MgHfSiO5 [Cc] by PET-OMAD-S (machine-learned potential) => atomic volume 12.1 Å³/atom
intermetallic NiAuIn [No. 74] by r²SCAN => atomic volume 18.3 Å³/atom
InAl3P4 (indium aluminum phosphide) [No. 25] by HSE => atomic volume 21.6 Å³/atom
Sr2ScPO6 [Fm-3m] by MACE-MPA-0 (machine-learned potential) => atomic volume 11.3 Å³/atom
Na2ZnGeS3Te [No. 8] by r²SCAN => atomic volume 24.1 Å³/atom
intermetallic Nb2V3Fe [No. 166], +1.5% biaxial strain in the (0001) plane by GGA-PBEsol => atomic volume 14.3 Å³/atom
intermetallic La3CoSn [No. 221], -1.6% biaxial strain in the (111) plane by HSE => atomic volume 28.7 Å³/atom
intermetallic Sc2ZrPd2Pt [No. 71] by r²SCAN => atomic volume 18.7 Å³/atom
intermetallic V3Cr2W7 [No. 71], +3.6% biaxial strain in the (100) plane by r²SCAN => atomic volume 15.0 Å³/atom
Ta2AuZn [P4/mmm] by rSCAN => atomic volume 16.5 Å³/atom
GaI2 (gallium iodide) [No. 12] by rVV10 => atomic volume 40.6 Å³/atom [lab value: GaI2 (R3c): volume = 39.97 Å³/atom (diffraction)]
MgCd2Se3 (magnesium cadmium selenide) [No. 36], +2% biaxial strain in the (001) plane by GGA-PBEsol => atomic volume 28.0 Å³/atom
intermetallic Ag3Co [No. 139] by LDA (remark: not the ground state) => atomic volume 14.6 Å³/atom
Al5NP4 [No. 160] by GFN1-xTB (tight binding) => atomic volume 19.8 Å³/atom
Zn4SSe3 [No. 115] by SG4 => atomic volume 21.6 Å³/atom
Li2CdF6 (lithium cadmium fluoride) [No. 225] by r²SCAN => atomic volume 13.0 Å³/atom
CuInO2 [C2/m] by PET-OMAD-S (machine-learned potential) => atomic volume 13.7 Å³/atom [lab value: CuInO2 (R-3m): volume = 13.60 Å³/atom (diffraction)]
YInSc2B2N6 [No. 8] by HSE => atomic volume 11.3 Å³/atom
intermetallic CaCuZn [No. 74] by LDA => atomic volume 17.1 Å³/atom
SnSiTe3 [No. 162] by BEEF-vdW => atomic volume 33.8 Å³/atom
In4GaP5 (indium gallium phosphide) [No. 160] by PET-MAD-S 1.6 (machine-learned potential) => atomic volume 24.6 Å³/atom
Ni6In5Sn [R32] by HSE03 => atomic volume 17.3 Å³/atom
Ca2LaTaO6 [R-3], at 10 GPa by GGA-PBEsol => atomic volume 13.3 Å³/atom
intermetallic Mg2Y3Sc [No. 123], +1.5% uniaxial strain along [100] by GGA-PBEsol => atomic volume 27.0 Å³/atom
β-Bi2Ti4O11, -0.5% uniaxial strain along [010] by r²SCAN => atomic volume 12.2 Å³/atom [lab value: unstrained Bi2Ti4O11 (C2/m): volume = 12.24 Å³/atom (diffraction)]
Y2S3 (yttrium sulfide) [No. 12] by r²SCAN => atomic volume 25.9 Å³/atom [lab value: Y2S3 (P21/m): volume = 23.57 Å³/atom (293 K, diffraction)]
SnGeSi2O8 [No. 71] by MS0 => atomic volume 9.3 Å³/atom
Be4Te3O [No. 215] by r2SCAN+rVV10 => atomic volume 17.6 Å³/atom
Zn4GeSe5 [No. 79] by LDA => atomic volume 19.5 Å³/atom
Al [No. 191] by HSE => atomic volume 17.0 Å³/atom [lab value: Al (Fm-3m): volume = 16.41 Å³/atom (diffraction)]
GeO2 [No. 40] by GGA-PBEsol => atomic volume 16.4 Å³/atom [lab value: GeO2 (P42/mnm): volume = 9.26 Å³/atom (diffraction)]
ZrGe (zirconium germanide) [No. 11] by PET-OMAD-S (machine-learned potential) => atomic volume 18.3 Å³/atom